Simulation summary

Formula	Symmetry	System	Theory	Volume [Å³ per atom]	measured
ordered In0.75Al0.25P	Cm	uniaxial [001] strain of -0.8%	DFT-PBE	24.7	-
hcp Ru	P63/mmc	at 4 GPa	DFT-r2SCAN	13.4	Ru (P63/mmc) at ambient pressure: volume = 13.57 Å³/atom (diffraction)
SiGe9	Imm2	-	GFN1-xTB (tight binding)	24.1	-
ordered LiGa0.5Al0.5O2	Pc	(001) in-plane biaxial strain of +2%	DFT-PBEsol	10.7	-
TaMo	Cmmm	+0.8% biaxial strain in the (001) plane	DFT-PBEsol	16.5	-
hexagonal close-packed Ta	-	-	PET-OMAD-S (machine-learned potential)	18.2	Ta (P-421m): volume = 18.41 Å³/atom (diffraction)
ordered CdSe0.5Te0.5	P3m1	-	PET-MAD-S 1.6 (machine-learned potential)	32.0	-
ordered GaP0.4As0.6	I-4m2	(001) in-plane biaxial strain of -0.8%	MACE-MPA-0 (machine-learned potential)	22.3	-
ordered SrZr0.5Hf0.5O3	C2/m	-	SevenNet-0 (machine-learned potential)	14.1	-
CaCdC2O6	R-3	-	LDA+U	11.3	-
ordered NbMoS0.5Se3.5	P3m1	(0001) in-plane biaxial strain of -1%	GFN1-xTB (tight binding)	18.1	-
ZnTe	-	-	SCAN	28.2	volume = 28.22 Å³/atom (diffraction)
Sr2ZrRuO6	I4/m	-	DFT-PBE	13.3	-
ordered Y3Sc0.5Al0.5N4	P2/m	uniaxial [100] strain of +1%	DFT-PBEsol	13.3	-
InGaO3	I4/mcm	-	DFT-r2SCAN	10.8	InGaO3 (P63/mmc): volume = 11.42 Å³/atom (diffraction)
ordered AlP0.5As0.5	P3m1	(0001) in-plane biaxial strain of -1%	DFT-r2SCAN	21.4	-
SnMoTe4	P-6m2	-	rev-vdW-DF2	28.0	-
TaSi	Cmmm	-	DFT-PBE	15.8	-
IrCu	R-3m	started as C2/m	PET-OMat-S (machine-learned potential)	13.4	-
ordered In1.5Al0.5O3	R3	-	DFT-PBE	12.0	-
TiV2WN4	Pmm2	(001) in-plane biaxial strain of +0.8%	PET-OMat-S (machine-learned potential)	9.4	-
Ti3Pt2CuAl6	Imm2	(010) in-plane biaxial strain of +3%	EAM (force field)	16.2	-
ordered In0.5Ga0.5P0.5Sb0.5	P3m1	(0001) in-plane biaxial strain of +0.5%	r²SCAN+D3(BJ)	27.0	-
ordered In0.5Ga0.5S	R3m	-	PBE+D3(BJ)	23.7	-